Computed values

At the LDA level, Ni3Ga2Zn (P-3m1) shows an electronic DOS in a window of about ±0.2 eV centered on the Fermi energy of 0.471 states/eV per atom.
At the GGA-PBEsol level, In4GaP2As3 (I-4m2) shows an elastic modulus C44 of 39.59 GPa, a ν_VRH of 0.289, an empirical-model Hv of 4.604 GPa, a longitudinal sound speed in the polycrystalline material of 4.428 km/s, a vt (polycrystal) of 2.413 km/s and a Debye temperature from elastic wave velocities of 271.0 K.
At the HSE12s+SOC level, AgYSrTe3 (Cmcm) shows a calculated min. direct gap of 1.460 eV.
According to rVV10, TaNbCSe2 (C2/m) has a cell volume per atom of 17.9 A^3/atom.
At the GGA-PBEsol level, Pt (Fm-3m) (+3% uniaxial strain along [001]) shows a calculated bandgap of 0.00 eV. In experiments on unstrained Pt (Fm-3m), the band gap is 0 eV (a metal, no gap).
At the r²SCAN+SOC level, GaYLa2 (P4/mmm) (on the lattice of La2YSn) shows a ⟨vF⟩ of 2.983 10⁵ m/s.
According to r²SCAN, PbSnGe2Si8 (P1) (-1.2% biaxial strain in the (010) plane) has a unit-cell parameter a of 6.861 Å, a cell length b of 6.970 Å, a c-axis length of 6.889 Å, a mass per unit volume of 4.274 g cm⁻³, an avg. NN distance rNN of 2.385 Å and a shortest Ge–neighbor distance in the first coordination shell of 2.391 Å.
At the r²SCAN level, Zn2Au2YMg (P-3m1) shows a ρλ along the c-axis of 12.42 10⁻¹⁶ Ω m².
According to mBJ, PbSi4C5 (I-4m2) has a calculated bandgap of 1.57 eV.
According to HISS, Pd4W (R-3m) has a calculated bandgap of 0.00 eV.
According to optB88-vdW, RuWMo4 (P4/mmm) (on the lattice of Ta4WRu) has an electronic DOS in a window of about ±0.2 eV centered on the Fermi energy of 1.083 states/eV per atom.
At the PET-OMAD-S (machine-learned potential) level, Zr3Sc2N4 (P-3m1) (remark: doubtful: the cell is unstable against strain in DFT) shows a shear modulus (VRH average) of 99.57 GPa, an aggregate Young's modulus Y (VRH) of 253.1 GPa, an elastic modulus C11 of 353.1 GPa, an elastic modulus C12 of 90.12 GPa, an elastic modulus C13 of 110.5 GPa and an elastic modulus C33 of 328.8 GPa.